Calculated properties

YFe4Ge2 in Pnnm / DFT (r2SCAN) / bulk modulus 119 GPa
PbCrO(BO3) in Pnma / hybrid DFT (HSE06) / calculated least direct gap 3.62 eV / density 6.45 g/cm³ / energy above competing phases -24 meV/atom
K4ZnAs2 in R-3m / r2SCAN+rVV10 / volume 35.6 Å³/atom; vs lab value: volume = 36.67 Å³/atom (293 K, diffraction)
Sr2CaO3 in Fddd / DFT (r2SCAN) / density 4.55 g/cm³ / energy above competing phases 26 meV/atom / cohesive energy 5.40 eV/atom
Y12MgCo5 in Immm, (011) facet / DFT (r2SCAN) / surface energy 1.14 J/m2
C3N3Cl3 in C2/c / r2SCAN+D4 / volume 17.1 Å³/atom; vs lab value: C3N3Cl3 (Pmmn): volume = 21.63 Å³/atom (diffraction)
Li4TaO4 in I4/m / DFT (r2SCAN) / formation energy -2.37 eV/atom
Li3PaSe4 in P2/c, (010) surface / DFT (r2SCAN) / surface energy 0.34 J/m2
CaRh3B2 in P6/mmm, (10-10) surface / DFT (r2SCAN) / work function 2.86 eV
zircon-type NbBO4 / r2SCAN+rVV10 / net magnetic moment 0.00 μB/atom
chalcopyrite ZnSiAs2 / hybrid DFT (HSE06) / calculated band gap 1.74 eV; vs lab value: band gap = 1.7 eV
Ruddlesden-Popper Ba2SnO4 in I4/mmm / DFT (r2SCAN) / formation energy -2.61 eV/atom
angelellite (Fe4O3(AsO4)2) in P-1 / r2SCAN+U / net magnetic moment 0.00 μB/atom
Ti3CO2 in Fddd, (102) surface / DFT (r2SCAN) / surface energy 1.64 J/m2
Sr3MgTa2O9 in P-3m1, (10-11) facet / DFT (r2SCAN) / surface energy 1.34 J/m2
spinel MgSc2Te4 / r2SCAN+rVV10 / bulk modulus 49 GPa